Calculated properties

As measured, RuSb2 (Pnnm) has a formation enthalpy of -50.4 kJ/mol (give or take 0.016, by direct synthesis calorimetry). Within revPBE, marcasite-type ruthenium diantimonide is found to have a heat of formation of -0.21 eV per atom. Experiment gives YAl3 (P63/mmc) a formation enthalpy of -185.6 kJ/mol (Calvet calorimetry). D019 yttrium trialuminide was studied in BEEF-vdW, where its heat of formation equals -0.44 eV per atom. When As2Te3 (C2/m) is measured, the formation enthalpy is -37.7 kJ/mol (monoclinic, 298.15 K). α-arsenic(III) telluride (space group C2/m) was studied in revPBE+D3, where its heat of formation equals -0.01 eV per atom. In experiments on GdC2 (I4/mmm), the formation enthalpy is -25 kcal/mol (298 K). Within optB88-vdW, gadolinium dicarbide (space group I4/mmm) is found to have a heat of formation of -0.33 eV per atom. Measurements on Tl6SI4 (P4/mnc) find a formation enthalpy of -595 kJ/mol (at 298 K, by electromotive force measurements). Within LAK, Tl₆SI₄ (space group P4/mnc) is found to have a heat of formation of -0.77 eV per atom. In experiments on Tl2O3 (Ia-3), the formation enthalpy is -390.4 kJ/mol (cubic, 298 K). Within BLYP, avicennite (thallium sesquioxide) is found to have a heat of formation of -0.61 eV per atom. In the lab, NiCl2 (R-3m) shows a formation enthalpy of -75 kcal/mol (298 K). CdCl2-type nickel dichloride (space group R3̄m) was studied in r2SCAN+D3, where its heat of formation equals -1.11 eV per atom. As measured, GeS2 (phase not stated) has a formation enthalpy of -125.4 kJ/mol, or -0.4332 eV/atom (298 K). Within RPBE, orthorhombic germanium(IV) sulfide (remark: it relaxed far from the starting structure) is found to have a heat of formation of -0.32 eV per atom.